DFT results

Crystal	Symmetry	Functional	Result	measured
Pt2Ga2Sn	P-3m1	SG4	density of electronic states g(E) within roughly 0.2 eV on either side of the Fermi level 0.237 states/eV per atom	-
Mo4AuGeC2	P-6m2	DFT (PBEsol)	incompressibility 235 GPa	-
tetragonal Na<sub>3</sub>AlF<sub>6</sub>	I4/mmm	DFT (PBEsol)	volume per atom 14.5 Å^3/atom	Na3AlF6 (P21/c): volume 11.74 Å³/atom (diffraction)
hexagonal CoWAs<sub>2</sub>	P6<sub>3</sub>/mmc	SOGGA11	lowest zone-centre optic mode frequency (negative when imaginary) 84.85 cm⁻¹	-